Calculated properties

compound  space group  theory  ε_∞ (r2SCAN)  lab value
ZrTe4  No. 11  r²SCAN  16.32  -
Nb2O2(Se2O5)(SeO3)2  No. 1  r²SCAN  4.41  -
Li(C2H3N)(BF4)  No. 14  r²SCAN  1.87  -
Ba2Sr2CaTi5O15  No. 6  r²SCAN  5.39  -
MgCd2Te3  No. 9  r²SCAN  6.44  -
o'-P2O5  Pnma  r²SCAN  2.63  -
clinopyroxene zinc metasilicate  No. 15  r²SCAN  3.05  -
MgGeP2  I-42d  r²SCAN  8.35  -
copper indium ditelluride  No. 122  r²SCAN  11.79  electronic permittivity 9.2 (298 K)
zinc-blende beryllium selenide  No. 216  r²SCAN  5.56  electronic permittivity 6.1
Mg2HgTe3  No. 9  r²SCAN  6.61  -
cubic lutetium(III) oxide  -  r²SCAN  3.87  electronic permittivity 4
K2NaAs  No. 194  r²SCAN  6.15  -
stannous tungstate  No. 198  r²SCAN  4.01  -
Sr2In2SnS7  No. 11  r²SCAN  6.69  -
double perovskite K2LiInF6  -  r²SCAN  2.11  -
cotunnite hafnium dioxide  -  r²SCAN  5.32  HfO2 (phase not stated): electronic permittivity 4 (from refractive index squared)
AgV3O8  P21/m  r²SCAN  6.29  -
ordered Mg0.5Hg0.5O  No. 166  r²SCAN  4.84  -
mercuric tellurite  No. 2  r²SCAN  4.76  -
RbNaTa2O6  Fm-3m  r²SCAN  4.90  -
NaBiO2  No. 15  r²SCAN  4.76  -
SrSi6N8  No. 44  r²SCAN  4.29  -
MgSc2O4  No. 227  r²SCAN  3.71  -